Compound, Space group, System, Functional, Remark, Result, expt.
HgAl2Se2, C2/m, -, PBEsol, doubtful, "relative permittivity εr (electronic contribution, averaged over directions) 7.487; directionally averaged long-wavelength refractive index 2.736", -
ordered Cd0.5Zn0.5S0.5Se0.5, "P-4m2, No. 115", -, N12, -, formation energy from the elements -0.60 eV atom⁻¹, -
CoBiS, Pmn21, -, PBEsol+DMFT, -, largest persistent d-electron local moment in the paramagnet 0.172 μB; max. d-shell μ_inst 1.387 μB; quasiparticle mass enhancement factor m*/mb 1.424, -
AlAuSeS, "P2, No. 3", -, r2SCAN, -, direction-averaged hole mass mh (harmonic mean) 0.416 m_0; highest phonon frequency at q = 0 for the cell used in the calculation 423.1 cm⁻¹; mixing enthalpy with respect to P2/c AuAlS2 and P2/c AuAlSe2 9.000 meV/atom, -
TiHf2B6, P6/mmm, -, r2SCAN, -, density of electronic states g(E) within roughly 0.2 eV on either side of the Fermi level 0.095 states/eV per atom; VRH shear modulus G 256.1 GPa; isotropic Young's modulus in the Voigt–Reuss–Hill (VRH) scheme 578.3 GPa; elastic stiffness c11 638.5 GPa; elastic stiffness c12 64.79 GPa; elastic stiffness c13 119.3 GPa, -
B6C, "R-3m, No. 166", -, LDA, doubtful: it includes the strain energy of another functional's geometry, formation energy from the elements 0.00 eV atom⁻¹, -
ordered In0.5Ga0.5Se, "P-1, No. 2", -, HSE06, -, theoretical VBM–CBM gap 1.07 eV, -
Al2AgLiS4, "I-4, No. 82", -, PBEsol, -, K0 59 GPa, -
Ta4NbTiC6, "C2/m, No. 12", -, r2SCAN, -, average distance d_avg from Ti to the 6 nearest atoms 2.205 angstrom; average distance d_avg from Nb to the 6 nearest atoms 2.243 angstrom, -
rhombohedral LaGaO3, R-3c, at 5 GPa, PBEsol, -, volume 11.4 Å³/atom, LaGaO3 (R-3c) at ambient pressure: volume 11.91 Å³/atom (diffraction)
Ca2MgF6, I4/mmm, -, PBEsol+D3(BJ), -, volume 11.8 Å³/atom, -
BaCaHgF6, Imm2, -, TM, -, formation energy from the elements -3.16 eV atom⁻¹, -
Li3Y2ScS3Te3, P31m, -, AM05, -, theoretical VBM–CBM gap 1.42 eV, -
AlGaAu2Ca, "I-4m2, No. 119", -, PBEsol+D3(BJ), -, formation energy from the elements -0.60 eV atom⁻¹, -
Al4InN2P3, "R3m, No. 160", +1% biaxial strain in the (10-10) plane, HISS+SOC, -, theoretical VBM–CBM gap 0.96 eV, -
Nb3Au2, I4/mmm, +1.2% biaxial strain in the (001) plane, MACE-MPA-0 (machine-learned potential), without LO-TO splitting, maximum zone-center phonon frequency (no LO-TO splitting) 187 cm⁻¹, -
SrCa2SSe2, Immm, "-3.6% biaxial strain in the (001) plane, other dimensions held", PBEsol, -, "ΔE vs. the undeformed cell 28.82 meV/atom; average in-plane normal stress (+ tensile, − compressive) -5.425 GPa", -
Sr2NaO6I, "R-3, No. 148", -, r2SCAN+D4, -, conduction-band effective mass 0.60 m_0, -
CaGaH5, P21, "+3% biaxial strain in the (001) plane, other dimensions held", PBEsol, -, "ΔE vs. the undeformed cell 5.316 meV/atom; average in-plane normal stress (+ tensile, − compressive) 2.634 GPa", -
SrBaLiO6I, "R3, No. 146", -, MACE-MPA-0 (machine-learned potential), -, volume 13.6 Å³/atom, -
Hf3MgO4, "Pm-3m, No. 221", on the lattice of MgHf3N4, WC, -, density of electronic states g(E) within roughly 0.2 eV on either side of the Fermi level 0.521 states/eV per atom, -
AuPdBa2P2, "P-6m2, No. 187", at 2 GPa, PBEsol, -, volume 23.5 Å³/atom, -
ordered W0.5Mo0.5S1.5Se0.5, "P3m1, No. 156", at 1 GPa, r2SCAN+rVV10, -, theoretical Eg^dir 1.167 eV, -
ordered Rb0.5K0.5AsF4, "C2, No. 5", -, PET-MAD-S 1.6 (machine-learned potential), -, formation energy from the elements -2.57 eV atom⁻¹, -